Simulation summary

pyrochlore yttrium dititanate (Fd-3m) | DFT (LDA) (remark: the highest of several) | ωLO(Γ) 734 1/cm
NiCr2O4 (Fd-3m) | B3LYP | unit-cell parameter a 8.386 Å; vs experimental value: a = 8.32 Å (H1_1 (spinel type), diffraction)
Cd2SnO4 (Pbam), on the r2SCAN structure | r2SCAN with independent particles and HSE06's gap, where absorption reaches 1 per μm | calculated optical band gap energy 2.79 eV
platinum monosulfide (P42/mmc) | BLYP | unit-cell parameter a 3.607 Å | lattice parameter c 6.209 Å; vs experimental value: a = 3.48, c = 6.11 Å (tetragonal, X-ray diffraction)
zinc-blende InAs (F-43m) | LAK | unit-cell parameter a 6.217 Å; vs experimental value: a = 6.059 Å (zincblende)
BiCdO2Cl (P21/m) | MS2 | calculated bandgap 3.19 eV
Nb5Si3 (I4/mcm) | DFT (r2SCAN) | unit-cell parameter a 6.586 Å | lattice parameter c 11.882 Å; vs experimental value: a = 10.08, c = 5.077 Å (β (T1))
K3NaSn3Se8 (P4/nbm) | r2SCANh | calculated lowest direct bandgap 2.52 eV
thallous oxide (R-3m) | BLYP (remark: it relaxed far from the starting structure) | calculated lowest direct bandgap 1.31 eV
europium trifluoride (Pnma) | DFT (LDA) | V/N 12.0 Å^3/atom; vs experimental value: volume 12.74 Å³/atom (diffraction)
wittichenite Cu3BiS3 | PBE+D3 (remark: it relaxed far from the starting structure) | V/N 17.5 Å^3/atom; vs experimental value: volume 19.26 Å³/atom (diffraction)
spinel germanium(IV) nitride | revPBE+D3 | bulk modulus 228 GPa; vs experimental value: bulk modulus 322 GPa (laser ultrasonics)
PrScO3 (Pnma) | vdW-DF2 | V/N 14.0 Å^3/atom; vs experimental value: volume 13.01 Å³/atom (298 K, diffraction)
cubic strontium titanium oxide (Pm-3m) | BLYP (remark: the highest of several) | ωLO(Γ) 709 1/cm
gamma'-MoC (P63/mmc) | HSE06+D3 | V/N 10.0 Å^3/atom
inverse spinel NFO (Imma) | B3LYP (remark: in the model cell's axes, which needn't be the real crystal's) | C11 309 GPa | C12 115 GPa | C13 140 GPa | C33 267 GPa | C44 88.4 GPa | C66 63.2 GPa